First-principles data

When Ni₂₇Bi₁₅S₁₆ (space group #1) is calculated with r2SCAN, the ΔE_f is -0.28 eV/atom.
We ran r2SCAN+rVV10 on Ge₂NbOF₇ (space group #7) and found that its ΔE_f is -2.70 eV/atom.
When sodium metabismuthate (space group #70) (without spin polarization) is calculated with r2SCAN+rVV10, the ΔE_f is -1.28 eV/atom.
When Zr2Ni7 (space group C2/m) is calculated with r2SCAN, the ΔE_f is -0.40 eV/atom. Measurements on Zr2Ni7 (C2/m) find a formation enthalpy of -0.4208 eV/atom (298 K, direct synthesis calorimetry).
When Na₆Ga₂O₄(O₂)₂He (space group #1) (without spin polarization) is calculated with r2SCAN, the ΔE_f is -1.43 eV/atom.
When Pd2TlPb3 (space group Fmm2) is calculated with r2SCAN, the ΔE_f is -0.20 eV/atom.
When Gd₂MgHfO₆ (space group #11) is calculated with r2SCAN, the ΔE_f is -3.58 eV/atom.
When Mn5Al8 (space group C2/m) is calculated with r2SCAN, the ΔE_f is -0.29 eV/atom. Experiment gives Mn5Al8 (R3m) a formation enthalpy of -0.136 eV/atom (298 K).